First-principles data

Formula & Space group & Case & lab value & Functional & Remark & Theoretical VBM–CBM gap [eV] \\
\hline
Be3CdSeTe3 & R3m & at p = 2 GPa & - & HSE06 & - & 2.71 \\
NbBaB4 & Cmmm & - & - & PBEsol+DMFT & - & 0.00 \\
Ag2BeGeTe3Se & P1 & ε_biax = +3% in the (001) plane & - & DD-RSH-CAM & - & 1.36 \\
Y4GaN5 & C2/m & - & - & HSE06 & - & 1.58 \\
Au2In & Cmcm & - & - & HSE06 & - & 0.00 \\
SiC & P3m1 & +1.5% biaxial strain in the (11-20) plane & unstrained SiC (4H, P63mc): band gap = 3.2 eV (298 K) & HSE06 & - & 2.48 \\
GaSb & R-3m & ε = +2% along [0001], all other strain components zero & unstrained GaSb (sphalerite, F-43m): band gap = 0.7 eV & HSE06 & - & 0.41 \\
ilmenite-type MgGeO3 & - & - & MgGeO3 (Pbca): optical gap = 5.68 eV (polycrystal, 295 K, diffuse reflectance) & WC & - & 3.99 \\
ordered Cd0.5Zn0.5SiSb0.5P1.5 & P1 & at p = 6 GPa & - & RS-DDH & - & 1.39 \\
hexagonal GeSb4Te7 & P-3m1 & +0.75% uniaxial strain parallel to [11-20] & GeSb4Te7 (amorphous): optical gap = 0.5 eV (film, optical transmission) & rVV10 & doubtful: the gap is so narrow that the bands may be crossed or inverted & 0.12 \\
Ga3CuAs2Se2 & P-4m2 & using the CuAl3As2Se2 cell parameters & - & HSE06 & - & 1.03 \\
ordered InSn0.5Ge0.5Te3 & P31m & - & - & HSE06+D3(BJ) & - & 0.51 \\
ordered Cd0.75Zn0.25Se0.75Te0.25 & Cm & -0.75% uniaxial strain parallel to [100] & - & PBEsol & - & 0.41 \\
AuMoTiHf & P4mm & - & - & LDA & - & 0.00 \\
ordered Al0.75Ga0.25As0.25Sb0.75 & Pmm2 & - & - & HSE06 & - & 1.20 \\
ScInO3 & Imma & using the YScO3 cell parameters & - & WC & - & 1.10 \\
YCaTeSe & Cm & - & - & N12 & - & 0.00 \\
NbLi3O4 & I4/mmm & - & - & HSE06 & - & 2.68 \\
GdPd2In & Fm-3m & -1% biaxial strain in the (001) plane & - & PBEsol+U+SOC & - & 0.00 \\
ZnAgPd2 & Fm-3m & at p = 8 GPa & - & HISS & - & 0.00 \\
AuPtLa2 & Amm2 & - & - & revTPSS & - & 0.00 \\
Ag2InGaSe4 & I-4 & on the lattice of Ag2InGaS4 & unstrained AgGa0.5In0.5Se2 (alloy, I-42d): band gap = 1.4 eV (optical transmission edge) & RS-DDH+SOC & - & 1.31 \\
Ir2CaAs2 & I4/mmm & using the SrIr2As2 cell parameters & - & HSE06 & - & 0.00 \\
Be2Zn2Te3S & Cm & - & - & PBEsol & - & 1.34 \\
In2CuSrGe & I4mm & using the SrAuIn2Ge cell parameters & - & MS2 & - & 0.00 \\
VFeSb & F-43m & - & - & AM05 & - & 0.31 \\
Ca2N2S & C2/c & ε = +1.6% along [010], all other strain components zero & - & TASK & - & 0.00 \\
TaTiSb & I4/mmm & under +3.6% shear between [001] and [110] & - & HSE06 & - & 0.00 \\
ordered Hg0.5Cd0.5S & Cm & - & - & DD-RSH-CAM & - & 1.46 \\
In2Sc2YN5 & Cm & ε_biax = +3% in the (001) plane & - & HSE06 & - & 2.30 \\
ordered AgBr0.5I0.5 & P4_2cm & - & - & GW (G₀W₀@HSE06) & - & 3.76 \\
ordered Mg0.6Zn0.2Cd0.2 & Imm2 & - & - & r²SCAN & - & 0.00 \\